rev-vdW-DF2 predicts that HfPtSe4 (P-3m1) has a unit-cell parameter a of 3.737 angstrom and a lattice parameter c of 11.52 angstrom.

PBE gives Zn_{Si} (next to 2 Ge, 3 Si and 5 W) in W3MoGe2Si6 (Imm2) (16.7% Zn-doped) a unit-cell parameter a of 4.594 angstrom, a unit-cell parameter b of 4.592 angstrom, a lattice parameter c of 16.25 angstrom, an average bond length at the dopant site (10 nearest neighbors) of 2.684 angstrom and a per-atom volume change ΔV/V_0 of 1.344 %.

r2SCAN predicts that RuCuAl4 (R-3m) has a unit-cell parameter a of 4.081 angstrom and a lattice parameter c of 20.29 angstrom.

r2SCAN gives AlNbN2 (R-3m) a unit-cell parameter a of 2.897 angstrom, a lattice parameter c of 15.65 angstrom, a mass density of 6.476 g/cm^3, a mean NN distance of 2.070 angstrom and a minimum nearest-neighbour distance of 2.014 angstrom.

PBE gives Ni_{Pt} in PtCu2 (Immm) (11.1% Ni-doped) a unit-cell parameter a of 2.716 angstrom, a unit-cell parameter b of 3.638 angstrom, a lattice parameter c of 7.946 angstrom, an average bond length at the dopant site (12 nearest neighbors) of 2.609 angstrom and a per-atom volume change ΔV/V_0 of -1.401 %.

PBEsol predicts that TiSi2O6 (C2) has a unit-cell parameter a of 9.406 angstrom, a unit-cell parameter b of 4.945 angstrom and a lattice parameter c of 5.674 angstrom.

PBEsol gives C_{N} (site 2 of 4) in Si2GeN4 (P21/m) (1/16 substitution) a unit-cell parameter a of 7.787 angstrom, a unit-cell parameter b of 2.984 angstrom, a lattice parameter c of 7.806 angstrom, an average bond length at the dopant site (3 nearest neighbors) of 1.815 angstrom and a per-atom volume change ΔV/V_0 of 1.327 %.

PBE predicts that Hf5C2N3 (R-3m) has a unit-cell parameter a of 3.245 angstrom, a lattice parameter c of 39.60 angstrom, a mass density of 13.22 g/cm^3, a mean NN distance of 2.276 angstrom and a minimum nearest-neighbour distance of 2.262 angstrom.

PBE+D3(BJ) predicts that Mo2Se3Te (P3m1) (with -3% equibiaxial strain applied parallel to (0001)) has a unit-cell parameter a of 3.231 angstrom and a lattice parameter c of 13.13 angstrom.

PBE predicts that La_{Ba} in Ba2YCu3O8 (P4/mmm) (1/4 substitution) has a unit-cell parameter a of 3.898 angstrom, a lattice parameter c of 11.58 angstrom, an average bond length at the dopant site (8 nearest neighbors) of 2.625 angstrom and a per-atom volume change ΔV/V_0 of -1.052 %.

PBEsol gives an isolated sheet of Zr2Se2TeS a unit-cell parameter a of 3.743 angstrom, a mean NN distance of 2.638 angstrom, a separation of the outermost nuclei along the surface normal of 3.491 angstrom, an average nearest-neighbor distance around Te (CN = 3) of 2.903 angstrom and an average nearest-neighbor distance around S (CN = 3) of 2.539 angstrom.

PBE gives Ge_{Ga} in CaGa2As2 (R-3m) (1/14 substitution) a unit-cell parameter a of 4.047 angstrom, a lattice parameter c of 25.48 angstrom, an average bond length at the dopant site (4 nearest neighbors) of 2.584 angstrom and a per-atom volume change ΔV/V_0 of 0.858 %.

As measured, S (rhombic α, Fddd) has a density of 2.07 g/cm³ (293 K). PBE+D3(BJ) predicts that S (P3121) has a unit-cell parameter a of 4.269 angstrom, a lattice parameter c of 4.432 angstrom, a mass density of 2.283 g/cm^3, a mean NN distance of 2.088 angstrom and an average nearest-neighbor distance around S (CN = 2) of 2.088 angstrom.

PBEsol predicts that MgZnGe2O6 (R3) has a unit-cell parameter a of 4.971 angstrom and a lattice parameter c of 13.83 angstrom.

When Hf2Cu (I4/mmm) is measured, a = 3.164, c = 11.153 Å (C11b). PBEsol gives MoSi2-type Hf2Cu a unit-cell parameter a of 3.135 angstrom, a lattice parameter c of 11.00 angstrom, a mass density of 12.92 g/cm^3, a mean NN distance of 2.803 angstrom and a minimum nearest-neighbour distance of 2.803 angstrom.

PBEsol gives HfCoNiSi2 (C2/m) a unit-cell parameter a of 10.30 angstrom, a unit-cell parameter b of 3.690 angstrom and a lattice parameter c of 7.387 angstrom.

r2SCAN predicts that YSc5N6 (C2/m) has a unit-cell parameter a of 10.74 angstrom, a unit-cell parameter b of 3.237 angstrom and a lattice parameter c of 9.168 angstrom.

PBEsol gives B substituting for Zn (site 3 of 3) in CoZn3O4 (Pm) (1 in 12) a unit-cell parameter a of 5.137 angstrom, a unit-cell parameter b of 3.150 angstrom, a lattice parameter c of 5.539 angstrom, an average bond length at the dopant site (4 nearest neighbors) of 1.513 angstrom and a per-atom volume change ΔV/V_0 of -4.015 %.

PBEsol predicts that Sc_{In} in InRu (Pm-3m) (1/16 substitution) has a unit-cell parameter a of 3.182 angstrom, an average bond length at the dopant site (8 nearest neighbors) of 2.785 angstrom and a per-atom volume change ΔV/V_0 of -0.052 %.

PBEsol predicts that Ga_{Al} (6-fold site) in Al3S4 (I41/amd) (1/12 substitution) has a unit-cell parameter a of 7.109 angstrom, a lattice parameter c of 9.982 angstrom, an average bond length at the dopant site (6 nearest neighbors) of 2.555 angstrom and a per-atom volume change ΔV/V_0 of 0.991 %.

PBE+D3(BJ) gives Sc_{Sn} in TaSn2Se6 (P-3m1) (1/8 substitution) a unit-cell parameter a of 3.693 angstrom, a lattice parameter c of 18.18 angstrom, an average bond length at the dopant site (6 nearest neighbors) of 2.676 angstrom and a per-atom volume change ΔV/V_0 of -0.955 %.

Measurements on Ti2Ni2In (P42/mnm) find a = 6.943, c = 6.232 Å (powder, X-ray diffraction). PBEsol gives Ti2Ni2In (P42/mnm) a unit-cell parameter a of 6.843 angstrom, a lattice parameter c of 6.175 angstrom, a mass density of 7.533 g/cm^3, a mean NN distance of 2.529 angstrom and a minimum nearest-neighbour distance of 2.450 angstrom.

PBE+D3(BJ) gives Sb substituting for Te (site 3 of 6) in ZrTiSeTe3 (Pm) (16.7% Sb) a unit-cell parameter a of 6.414 angstrom, a unit-cell parameter b of 3.704 angstrom, a lattice parameter c of 12.78 angstrom, an average bond length at the dopant site (3 nearest neighbors) of 2.888 angstrom and a per-atom volume change ΔV/V_0 of -2.013 %.

PBEsol predicts that Cd_{Cu} in CuAlTe2 (R-3m) (1/7 substitution) has a unit-cell parameter a of 3.984 angstrom, a lattice parameter c of 19.38 angstrom, an average bond length at the dopant site (6 nearest neighbors) of 2.911 angstrom and a per-atom volume change ΔV/V_0 of 2.383 %.